DFT results

| Compound | Symmetry | Case | Functional | Remark | Result | expt. |
|---|---|---|---|---|---|---|
| TeI (tellurium monoiodide) | Aea2 | - | rev-vdW-DF2 | - | volume 37.4 A^3/atom | TeI (P-1): volume = 38.41 Å³/atom (diffraction) |
| Al3As2Sb | P3m1 | -1.5% biaxial strain in the (11-20) plane | DFT-PBEsol | - | strain energy 4.742 meV/atom; ⟨σ∥⟩ (tension positive) -2.034 GPa | - |
| HfSnO4 | Cmmm | - | GLLB-SC | - | electron effective mass 0.37 m_e | - |
| PdTe2 | Pa-3 | - | SevenNet-0 (machine-learned potential) | - | volume 25.0 A^3/atom | PdTe2 (P-3m1): volume = 23.90 Å³/atom (113 K, diffraction) |
| RbAsF6 | R-3 | - | DFT-PBE | - | D_calc 3.160 g/cc; nearest-neighbor distance averaged over all atoms 1.926 Å | - |
| Pb2ZrRuO6 | P4/mmm | - | DFT-PBE | - | net magnetization 0.21 μB per atom | - |
| BaSnTi2O6 | Amm2 | - | SevenNet-0 (machine-learned potential) | without LO-TO splitting | highest-frequency Γ mode without LO–TO splitting 620 cm-1 | - |
| Ag3CdNiSe4 | P-43m | no spin | DFT-PBE | - | electronic density of states near the Fermi level (within about 0.4 eV) 0.771 states/eV per atom | - |
| Hf2SiN4 | Imma | - | r²SCAN+rVV10 | - | calculated minimum direct energy gap 1.789 eV | - |
| ordered InBr0.5I0.5 | Cm | -2% biaxial strain in the (001) plane | DFT (LDA) | - | volume 30.4 A^3/atom | - |
| ordered Na0.8Li0.2H | I4/mmm | - | PET-MAD-S 1.6 (machine-learned potential) | - | C44 25.01 GPa | - |
| NbSSe | - | freestanding sheet, +1.5% uniaxial strain in its plane, at right angles to a shortest lattice vector, other dimensions held | GFN1-xTB (tight binding) | - | electronic density of states near the Fermi level (within about 0.2 eV) 1.548 states/eV per atom; strain energy 1.165 meV/atom; uniaxial membrane stress (negative in compression) 0.732 N/m | - |
| MgO4Sn3 | P4mm | at 1.5 GPa | SCAN | - | calculated bandgap 0.97 eV | - |
| NbS3TeW | P3m1 | +1.5% biaxial strain in the (0001) plane | DFT-PBE | - | calculated bandgap 0.00 eV | - |
| CSiTaTi | R3m | - | DFT-PBE | without LO-TO splitting | highest-frequency Γ mode without LO–TO splitting 656 cm-1 | - |
| hexagonal close-packed ruthenium | - | - | EAM (force field) | - | volume 13.6 A^3/atom | volume = 13.57 Å³/atom (diffraction) |